Within PBE, rhombohedral LuAl2GaO6 in R3, rhombohedral is found to have a mean atomic volume of 10.2 Å³/atom. Within RPBE, ThCr2Si2-type BaCo2As2 in I4/mmm is found to have a mean atomic volume of 20.8 Å³/atom. Within PBE+U, KFeTiF6 in Imma is found to have a mean atomic volume of 16.6 Å³/atom. Al4Sb3As in Amm2 (+1.6% biaxial strain in the (001) plane) was studied in PBE, where its mean atomic volume equals 29.0 Å³/atom. wurtzite gallium antimonide in P63mc, hexagonal was studied in PET-MAD-S 1.6+D3(BJ) (machine-learned potential), where its mean atomic volume equals 28.4 Å³/atom. Within PBEsol, cubic Cu2AuSn in Fm-3m, cubic is found to have a mean atomic volume of 15.4 Å³/atom. In experiments on ZnO (P63mc), the volume is 11.90 Å³/atom (293 K, diffraction). body-centered tetragonal zinc oxide was studied in MACE-MPA-0+D3(BJ) (machine-learned potential), where its mean atomic volume equals 12.7 Å³/atom. Within MACE-MPA-0 (machine-learned potential), tetragonal Ba2ScGaO4F2 in I4/mmm, tetragonal (-0.5% biaxial strain in the (110) plane) is found to have a mean atomic volume of 14.1 Å³/atom. Within PET-OMAD-S (machine-learned potential), hexagonal Zn2SSe in P63mc, hexagonal is found to have a mean atomic volume of 20.8 Å³/atom. When SrSi6N8 (Imm2) is measured, the volume is 11.64 Å³/atom (diffraction). orthorhombic SrSi6N8 in Imm2, orthorhombic was studied in PET-OMat-S (machine-learned potential), where its mean atomic volume equals 12.0 Å³/atom. trigonal HfTa5C6 in P-3m1, trigonal was studied in r2SCAN, where its mean atomic volume equals 11.3 Å³/atom. C14 ZrMn2 (+1.5% uniaxial strain along [11-20]) was studied in PBEsol, where its mean atomic volume equals 13.8 Å³/atom.